DFT results

We ran DFT-r2SCAN on TaTi (space group Pm-3m) and found that its volume per atom is 17 Å^3/atom.
We ran TPSS on a neutral germanium vacancy in rutile germanium oxide (space group P4_2/mnm) (24-atom host supercell) and found that its calculated max. energy gap near E_F is 1.777 eV and its calculated energy gap between occupied and unoccupied states is 0.000 eV. Measurements on undoped GeO2 (rutile, P42/mnm) find a band gap of 4.68 eV (10 K, optical absorption).
When the (100) surface of Pt2GeSi (space group Pmn21) (7.3 Å film) is calculated with DFT-PBE, the work function Φ is 4.7 eV.
We ran rev-vdW-DF2 on a (11-20) slab of ordered InP0.5Sb0.5 (space group R-3m) (film 8.0 angstroms in thickness) and found that its calculated E_gap is 0.0 eV.
We ran DFT-PBEsol on a (100) slab of ordered Sn0.5Ge0.5 (space group Pmna) (H-capped slab of thickness 6.4 Å) and found that its surface formation energy with respect to the bulk and H2 molecules is 0.364 J m⁻².
We ran DFT-PBEsol on a (010) slab of Cd2MnS3 (space group Imm2) (film 6.0 angstroms in thickness) and found that its maximum site-projected spin moment is 4.078 Bohr magnetons.
When TiMo2 (space group P21/m) is calculated with PET-OMat-S (machine-learned potential), the bulk modulus B_0 is 189 GPa.
When Sb substituting for Ge (site 1 of 2) in GeSe2 (space group Fdd2) (8.33% Sb) is calculated with DFT-PBE, the total spin moment per cell is 1 Bohr magnetons and the maximum site-projected spin moment is 0.140 Bohr magnetons.
When a (10-10) slab of MoN (molybdenum mononitride) (space group P6_3/mmc) (film 4.9 angstroms in thickness) is calculated with DFT-r2SCAN (remark: doubtful: it includes the strain energy of another functional's geometry), the specific surface energy is 2.1 J m⁻².
When a (110) slab of antifluorite lithium telluride (film 11.5 angstroms in thickness) is calculated with DFT-PBE, the ionization potential (IP) is 5.1 eV.
When a (001) slab of CHfN2Nb2 (space group Immm) (film 9.4 angstroms in thickness) is calculated with PET-OMat-S (machine-learned potential), the specific surface energy is 1.8 J m⁻².
When ordered Y2Sc0.5In0.5N3 (space group Cm) is calculated with PET-OMAD-S+D3(BJ) (machine-learned potential), the modulus of rigidity (Hill average) is 112.9 GPa, the Young's modulus E in the Hill approximation is 277.9 GPa, the maximum phonon frequency at Γ (simulation cell) is 619.8 cm-1 and the energy of mixing ΔE_mix (reference states: Sc5InN6 and Y5InN6, both in space group C2/m) is 28.09 meV atom⁻¹.
We ran DFT-r2SCAN on a neutral fluorine interstitial in CdF6Pt (space group R-3) (32-atom cell, μ_i = μ_i(pure element)) (remark: doubtful: it includes the strain energy of another functional's geometry) and found that its ΔE_f is 0.5 eV.
We ran DFT (LDA) on a sheet of W2S3Se (space group P21/m) (1 layer) and found that its calculated minimum direct energy gap is 1.835 eV.
When a (100) slab of ordered Sn0.5Si0.5O2 (space group I-4) (film 10.5 angstroms in thickness) is calculated with HSE06@PBE, the electron affinity (EA) is 5.0 eV.
When TiNiCu (space group I4mm) is calculated with DFT (LDA), the calculated E_gap is 0.0 eV.
When Sn substituting for Bi in Th5Bi3 (space group P63/mcm) (16.7% Sn) is calculated with DFT (LDA), the near-Fermi-level density of states (DOS, window half-width ≈ 0.4 eV) is 1.204 states/eV per atom.
When a (11-20) slab of PbSrTe2 (space group R-3m) (film 4.7 angstroms in thickness) is calculated with HSE06@PBE, the ionization potential (IP) is 5.3 eV.
We ran DFT (LDA) on a (100) slab of ordered Mg0.8Zn0.2O (space group C2/m) (film 12.9 angstroms in thickness) and found that its electron affinity (EA) is 4.5 eV.
We ran optB88-vdW on a (010) slab of ordered Ta0.5Nb0.5 (space group Cmmm) (film 9.3 angstroms in thickness) and found that its near-Fermi-level density of states (DOS, window half-width ≈ 0.2 eV) is 1.287 states/eV per atom.
When ordered ZnGe0.5Si0.5N2 (space group P2_1) is calculated with HSE06@PBE, the calculated E_gap is 4.2 eV.
We ran DFT-PBEsol on zirconium replacing hafnium in Fe2HfMoSb2 (space group R3m) (1/4 substitution) and found that its lattice parameter a is 4.189 Å, its cell length c is 20.37 Å, its average distance from the impurity site to the 10 nearest atoms is 2.828 Å and its relative change in mean atomic volume is 0.239 %.
When a (100) slab of CaGe2Zn2 (space group P4/nmm) (film 4.2 angstroms in thickness) is calculated with PBE+D3(BJ), the near-Fermi-level density of states (DOS, window half-width ≈ 0.2 eV) is 0.384 states/eV per atom.
When a (010) slab of GeSiW (space group Pmmn) (film 4.0 angstroms in thickness) is calculated with DFT-PBEsol, the average nearest-neighbor distance ⟨d_NN⟩ is 2.566 Å, the separation of the film's two opposite outermost atomic planes is 2.731 Å and the minimum nearest-neighbour distance is 2.418 Å.
We ran DFT-r2SCAN on a (100) slab of CN4Zr5 (space group C2/m) (film 4.7 angstroms in thickness) and found that its near-Fermi-level density of states (DOS, window half-width ≈ 0.2 eV) is 0.445 states/eV per atom.
We ran r²SCAN+D3(BJ) on a (010) slab of AlIn2P3 (space group Imm2) (film 18.2 angstroms in thickness) and found that its ionization potential (IP) is 5.5 eV.
When a (010) slab of beta-NaFeO2-type magnesium silicon nitride (film 16.2 angstroms in thickness) is calculated with DFT-PBEsol, the calculated E_gap is 3.1 eV. In the lab, bulk MgSiN2 (wurtzite-type superstructure, orthorhombic, Pna21) shows a band gap of 5.6 eV (powder, X-ray absorption and emission spectroscopy).
We ran PW91 on a (100) film of Mn2As (about 7 Å thick, with Fe for the outermost Mn) and found that its near-Fermi-level density of states (DOS, window half-width ≈ 0.2 eV) is 0.808 states/eV per atom, its spin polarization around the Fermi energy is -14.34 % and its maximum site-projected spin moment is 3.188 Bohr magnetons.
When a (110) slab of B2 CoFe (film 6.0 angstroms in thickness) is calculated with DFT-PBE, the work function Φ is 4.8 eV.
We ran PET-OMAD-S (machine-learned potential) on magnesium replacing lead in Ga4PbSi (space group R3m) (1/4 substitution) and found that its substitutional energy is -0.3 eV.
When a neutral Nb vacancy in a sheet of WNbTe4 (36-atom cell) is calculated with DFT-PBEsol, the near-Fermi-level density of states (DOS, window half-width ≈ 0.4 eV) is 0.540 states/eV per atom.
When chlorine replacing selenium in SeTeW (space group P6_3mc) (1/8 substitution) is calculated with rVV10, the calculated max. energy gap near E_F is 0.579 eV and the calculated energy gap between occupied and unoccupied states is 0.000 eV.